Calculated properties

We ran r²SCAN+rVV10 on MgMoSe4 [C2/c] (-1.5% biaxial strain in the (010) plane) and found that its unit-cell edge length a is 7.311 angstrom, its unit cell dimension b is 15.77 angstrom, its unit cell dimension c is 6.134 angstrom, its calculated density is 4.992 g/cm3, its avg. NN distance rNN is 2.435 angstrom and its shortest center-to-vertex distance in the Mo coordination polyhedron is 2.303 angstrom.

When VNO2F6 [Cmmm] (at 4 GPa) is calculated with r²SCAN+D3(BJ), the unit-cell edge length a is 6.559 angstrom, the unit cell dimension c is 5.297 angstrom, the calculated density is 3.236 g/cm3 and the avg. NN distance rNN is 1.574 angstrom.

When Mn2FeNi [Pmm2] (at 4 GPa) is calculated with r2SCAN meta-GGA, the unit-cell edge length a is 2.441 angstrom, the unit cell dimension b is 3.876 angstrom, the unit cell dimension c is 4.264 angstrom, the calculated density is 9.236 g/cm3 and the avg. NN distance rNN is 2.390 angstrom.

We ran r2SCAN meta-GGA on AlBN2 [P3m1] (at 2.5 GPa) and found that its unit-cell edge length a is 2.848 angstrom, its unit cell dimension c is 4.636 angstrom, its calculated density is 3.356 g/cm3, its avg. NN distance rNN is 1.637 angstrom, its shortest center-to-vertex distance in the N coordination polyhedron is 1.515 angstrom and its maximum first-shell bond length around nitrogen is 1.877 angstrom.

When SrS2 [I4/mcm] (at 4.5 GPa) is calculated with r2SCAN meta-GGA, the unit-cell edge length a is 5.997 angstrom, the unit cell dimension c is 7.461 angstrom, the calculated density is 3.756 g/cm3, the avg. NN distance rNN is 2.397 angstrom, the shortest center-to-vertex distance in the Sr coordination polyhedron is 3.023 angstrom and the maximum first-shell bond length around strontium is 3.023 angstrom. Measurements on SrS2 (I4/mcm) at ambient pressure find a = 6.095, c = 7.616 Å (cell quoted from ICSD entry 642).

When ordered Pt5Si0.5Ge0.5 [P-1] is calculated with r2SCAN meta-GGA, the unit-cell edge length a is 4.882 angstrom, the unit cell dimension b is 5.506 angstrom and the unit cell dimension c is 7.375 angstrom.

We ran r2SCAN meta-GGA on Sn4S7Se [R3m] (at 6 GPa) and found that its unit-cell edge length a is 7.179 angstrom, its unit cell dimension c is 17.45 angstrom, its calculated density is 4.976 g/cm3, its avg. NN distance rNN is 2.547 angstrom, its shortest center-to-vertex distance in the Se coordination polyhedron is 2.643 angstrom and its maximum first-shell bond length around selenium is 2.643 angstrom.

When chalcopyrite CuInTe2 (-1.5% biaxial strain in the (110) plane) is calculated with HSE06 hybrid DFT, the unit-cell edge length a is 6.240 angstrom, the unit cell dimension c is 12.34 angstrom, the calculated density is 5.995 g/cm3, the avg. NN distance rNN is 2.639 angstrom, the shortest center-to-vertex distance in the Cu coordination polyhedron is 2.588 angstrom and the maximum first-shell bond length around copper is 2.599 angstrom. Experimentally, unstrained CuInTe2 (chalcopyrite, I-42d) has a density of 6.1 g/cm³. Experimentally, unstrained CuInTe2 (tetragonal, I-42d) has a = 6.179, c = 12.36 Å.

When CsAgBr2 [P4/nmm] is calculated with r2SCAN meta-GGA, the unit-cell edge length a is 5.305 angstrom, the unit cell dimension c is 10.25 angstrom, the calculated density is 4.613 g/cm3 and the avg. NN distance rNN is 2.933 angstrom.

We ran r2SCAN meta-GGA on Mg2Pd2Al [Immm] (+1.5% uniaxial strain along [001]) and found that its unit-cell edge length a is 4.001 angstrom, its unit cell dimension b is 5.531 angstrom, its unit cell dimension c is 7.898 angstrom, its calculated density is 5.481 g/cm3, its avg. NN distance rNN is 2.592 angstrom and its shortest center-to-vertex distance in the Al coordination polyhedron is 2.454 angstrom.

When BaAg5 [F-43m] is calculated with DFT (PBEsol), the unit-cell edge length a is 7.949 angstrom, the calculated density is 8.948 g/cm3 and the avg. NN distance rNN is 2.955 angstrom.

We ran HSE06 hybrid DFT on In2STe2 [I4_1md] and found that its unit-cell edge length a is 7.888 angstrom, its unit cell dimension c is 13.26 angstrom, its calculated density is 4.161 g/cm3, its avg. NN distance rNN is 2.574 angstrom and its mean separation ⟨d⟩ between sulfur and its 2 closest neighbors is 2.419 angstrom.